Simulation summary

crystal; space group; system; experiment; theory; calculated bandgap energy [eV]
CsRbSe; P4/nmm; -; -; DSH; 3.85
SrCa3Pd4; P4/mmm; -; -; HSE; 0.00
CaHgBr2; R-3m; -; -; HISS; 4.01
CdHg2Zn2Te5; I-4m2; -; -; HISS; 1.25
Ir2In5; -; film with its surfaces parallel to the (001) planes, with a thickness of about 11 Å; -; HISS; 0.00
zinc selenide; C2; -; ZnSe (F-43m): band gap = 2.7 eV (p-type); rev-vdW-DF2; 0.49
RbAu2AsS4; I222; (0 0 1) slab, film 8.6 angstroms in thickness; -; r²SCAN; 2.01
aragonite (calcium carbonate); -; (0 0 1) slab, film 7.9 angstroms in thickness; -; HSE; 5.49
MnNiP; P4/nmm; (0 0 1) slab, film 11.6 angstroms in thickness; -; HSE; 0.00
half-Heusler TmNiSb; -; -; band gap = 0.26 eV (polycrystal, 97% dense, Arrhenius fit of the intrinsic resistivity above 750 K); HISS; 0.00
SnGeC3Si7; Cm; -; -; GGA-PBEsol; 0.00
V5Al3; I-4m2; (1 0 0) slab, film 9.2 angstroms in thickness; -; HSE; 0.00
Mo4WAl; C2/m; -; -; HSE12s; 0.00
Li2CdGe; Fm-3m; -; -; r2SCAN+rVV10; 0.00
AuIn8; I4/mmm; (1 0 0) slab, film 4.9 angstroms in thickness; -; HSE; 0.00
Ti4Co; I4/m; (1 0 0) slab, film 3.5 angstroms in thickness; -; r²SCAN; 0.00